Calculations on La<sub>3</sub>TaO<sub>7</sub> (#65) (ε<sub>biax</sub> = -1% in the (001) plane) with MACE-MPA-0 (machine-learned potential) yield an E(ε) − E(0) of 2.076 meV/atom and an average in-plane stress (tensile positive) of -2.163 GPa.
Calculations on K2NiF4-type Ba<sub>2</sub>PbO<sub>4</sub> with PET-OMat-S (machine-learned potential) yield a V/N of 18.5 Å³ per atom. As measured, it has a volume of 17.53 Å³/atom (diffraction).
With SevenNet-0+D3(BJ) (machine-learned potential), we obtain for BiSbTe<sub>3</sub> (#160) a V/N of 32.4 Å³ per atom.
Calculations on PtBi (P63/mmc) (on the lattice of MnBi) with PBEsol yield a lowest optical phonon frequency at Γ (imaginary shown as negative) of 82.06 1/cm.
Calculations on SnGeSb<sub>4</sub>Te<sub>8</sub> (#12) (ε<sub>biax</sub> = -2.4% in the (100) plane) with MACE-MPA-0 (machine-learned potential) yield a V/N of 30.8 Å³ per atom.
Calculations on Re (Fm-3m) with EAM (force field) yield an aggregate compressional wave velocity V<sub>P</sub> of 5.301 km/s, a transverse wave speed c<sub>T</sub> in a polycrystalline solid of 2.780 km/s and a Debye temperature from elastic constants of 377.0 K. As measured, Re (P63/mmc) has a longitudinal speed of sound of 5.33 km/s (ultrasonic) and a transverse speed of sound of 2.89 km/s (polycrystal). As measured, Re (phase not stated) has a Debye temperature of 430 K (calorimetric, from low-temperature heat capacity).
Calculations on GeHfO<sub>4</sub> (#65) with GW (G0W0 from PBE) yield a theoretical band gap of 3.37 eV.
With GFN1-xTB (tight binding), we obtain for SnGeSi<sub>4</sub> (#156) a V/N of 23.8 Å³ per atom.
With PET-OMAD-S (machine-learned potential), we obtain for In<sub>3</sub>Al<sub>3</sub>PAs<sub>5</sub> (#156) an elastic stiffness constant C<sub>44</sub> of 25.27 GPa, a polycrystalline Poisson's ratio ν (Hill average) of 0.296, a Vickers hardness (empirical model) of 4.381 GPa, an aggregate compressional wave velocity V<sub>P</sub> of 4.670 km/s, a transverse wave speed c<sub>T</sub> in a polycrystalline solid of 2.513 km/s and a Debye temperature from elastic constants of 285.6 K.
With PBE, we obtain for Cs3Bi2 (C2/c) a V/N of 53.6 Å³ per atom. As measured, it has a volume of 50.91 Å³/atom (293 K, diffraction).
With PBEsol, we obtain for Fe<sub>3</sub>NiB<sub>4</sub> (#31) an electronic DOS in a window of about ±0.4 eV centered on the Fermi energy of 0.654 states/eV per atom, a spin polarization near the Fermi level of -51.11 % and a maximum atom-resolved spin moment of 1.142 Bohr magnetons.
With SevenNet-0+D3(BJ) (machine-learned potential), we obtain for LaPb<sub>2</sub>NbO<sub>6</sub> (#25) a V/N of 17.5 Å³ per atom.
Calculations on KYHf<sub>2</sub>O<sub>6</sub> (#123) with PBE (remark: doubtful) yield a conduction-band effective mass of 0.53 m0.
Calculations on zincblende SiGe (#216) (external pressure of 4 GPa) with PET-OMat-S (machine-learned potential) (remark: without LO-TO splitting) yield a top zone-centre optical mode of 418 1/cm. As measured, Si0.5Ge0.5 (diamond-type random alloy, Fd-3m) has a highest zone-centre phonon of 490 cm⁻¹ (film, 300 K, Raman scattering).
With PET-OMat-S (machine-learned potential), we obtain for PtNi<sub>2</sub>Cu<sub>4</sub> (#160) a K<sub>0</sub> of 175 GPa.
With PBE0@PBE, we obtain for MgCdAl<sub>4</sub>O<sub>8</sub> (#216) a theoretical minimum vertical band gap of 6.030 eV.